Computed values

| compound | space group | theory | remark | result | lab value |
|---|---|---|---|---|---|
| Ag5(BF4)F4 | I-4 | HSE06 hybrid DFT | - | calculated E_g^dir 2.59 eV; calculated SOC-corrected band gap 2.44 eV | - |
| Sc6ReO12 | R-3, #148 | HSE06 hybrid DFT | - | calculated E_g^dir 1.78 eV | - |
| YAuTe2 | Cm, #8 | HSE06 hybrid DFT | - | calculated E_g^dir 1.08 eV; calculated SOC-corrected band gap 0.92 eV; calculated E_g^dir (with SOC) 0.94 eV | - |
| Mg2RhIrO8 | Cmmm, #65 | HSE06 hybrid DFT | - | calculated E_g^dir 0.71 eV | - |
| francisite-type ErCu3O2(SeO3)2Cl | - | HSE06 hybrid DFT | 4f levels left out | calculated E_g^dir 3.53 eV | - |
| CrNbO4 (chromium orthoniobate) | P2/c, #13 | HSE06 hybrid DFT | - | calculated E_g^dir 3.70 eV | CrNbO4 (alloy, P42/mnm): band gap 2.39 eV (UV-vis diffuse reflectance) |
| C4H2N2NiO5S | P21 | HSE06 hybrid DFT | - | calculated E_g^dir 3.86 eV | - |
| SiSeS | Ima2 | HSE06 hybrid DFT | - | calculated E_g^dir 3.48 eV; calculated SOC-corrected band gap 3.20 eV | - |
| BaGeO3 (barium metagermanate) | P-62m, #189 | HSE06 hybrid DFT | - | calculated E_g^dir 5.02 eV; calculated SOC-corrected band gap 5.01 eV | - |
| K2BaHg2Se4 | C2/m, #12 | HSE06 hybrid DFT | - | calculated E_g^dir 1.59 eV; calculated SOC-corrected band gap 1.50 eV; calculated E_g^dir (with SOC) 1.50 eV | - |
| LiSb3O4I2 | Amm2, #38 | r2SCAN meta-GGA | - | calculated E_g^dir 2.29 eV; calculated SOC-corrected band gap 1.49 eV | - |
| K2CuHCl6 | P21/c, #14 | HSE06 hybrid DFT | - | calculated E_g^dir 2.00 eV; calculated SOC-corrected band gap 1.96 eV | - |
| Na3Th(CO3)4 | R32, #155 | HSE06 hybrid DFT | - | calculated E_g^dir 2.06 eV; calculated SOC-corrected band gap 2.04 eV | - |
| K3Nd(C2O4)3·3H2O | P-1 | r²SCAN+rVV10 | 4f levels left out | calculated E_g^dir 3.62 eV | - |
| MgCd4Se5 | I-4, #82 | HSE06 hybrid DFT | - | calculated E_g^dir 1.94 eV; calculated SOC-corrected band gap 1.80 eV; calculated E_g^dir (with SOC) 1.80 eV | - |
| YbMgH4 | Cmc21, #36 | HSE06 hybrid DFT | - | calculated E_g^dir 2.06 eV; calculated SOC-corrected band gap 1.33 eV; calculated E_g^dir (with SOC) 1.47 eV | - |
| Ag2PtI6 | P-31m, #162 | HSE06 hybrid DFT | - | calculated E_g^dir 1.38 eV; calculated SOC-corrected band gap 1.15 eV; calculated E_g^dir (with SOC) 1.37 eV | - |
| SrCa3Mn2O8 | P4mm | HSE06 hybrid DFT | - | calculated E_g^dir 2.48 eV | - |
| K2C3O3N3H (dipotassium hydrogen cyanurate) | Cmcm, #63 | HSE06 hybrid DFT | - | calculated E_g^dir 5.91 eV; calculated SOC-corrected band gap 5.89 eV | optical gap 4.94 eV (UV absorption cut-off edge) |
| AuTa2F12 | P-1, #2 | HSE06 hybrid DFT | - | calculated E_g^dir 3.76 eV; calculated SOC-corrected band gap 3.04 eV | - |
| C5H4N2O5Sr | P21/c | HSE06 hybrid DFT | - | calculated E_g^dir 4.79 eV; calculated SOC-corrected band gap 4.75 eV | - |
| zinc-blende GaAs | F-43m | HSE06 hybrid DFT | - | calculated E_g^dir 1.36 eV; calculated SOC-corrected band gap 1.24 eV; calculated E_g^dir (with SOC) 1.24 eV | band gap 1.35 eV (direct), band gap 1.42 eV (298 K, direct) |
| TiGeO4 | P21/c, #14 | HSE06 hybrid DFT | - | calculated E_g^dir 3.22 eV; calculated SOC-corrected band gap 3.22 eV | - |
| Y3(SeO3)4F | P63, #173 | HSE06 hybrid DFT | - | calculated E_g^dir 6.23 eV; calculated SOC-corrected band gap 6.18 eV | - |
| H2SeO4 | P212121, #19 | HSE06 hybrid DFT | - | calculated E_g^dir 5.79 eV; calculated SOC-corrected band gap 5.73 eV | - |
| Mo3Te2Se7Br10 | P-1, #2 | r²SCAN+rVV10 | - | calculated E_g^dir 1.79 eV; calculated SOC-corrected band gap 1.70 eV | - |
| AgNiO(AsO4) | P-1, #2 | HSE06 hybrid DFT | - | calculated E_g^dir 1.94 eV | - |
| C2H10O3S | P21/c | HSE06 hybrid DFT | - | calculated E_g^dir 6.54 eV; calculated SOC-corrected band gap 6.43 eV | - |
| Ag14Mg2Te9 | P-1, #2 | HSE06 hybrid DFT | - | calculated E_g^dir 0.65 eV; calculated SOC-corrected band gap 0.44 eV; calculated E_g^dir (with SOC) 0.44 eV | - |
| RaCuFeF7 | C2, #5 | HSE06 hybrid DFT | - | calculated E_g^dir 4.30 eV; calculated SOC-corrected band gap 4.29 eV | - |
| AgGaSnSe4 | I-4, #82 | HSE06 hybrid DFT | - | calculated E_g^dir 1.75 eV; calculated SOC-corrected band gap 1.63 eV; calculated E_g^dir (with SOC) 1.63 eV | AgGaSnSe4 (tetragonal): band gap 1.7 eV |
| SrAg(SO4)2 | P-1, #2 | HSE06 hybrid DFT | - | calculated E_g^dir 2.15 eV | - |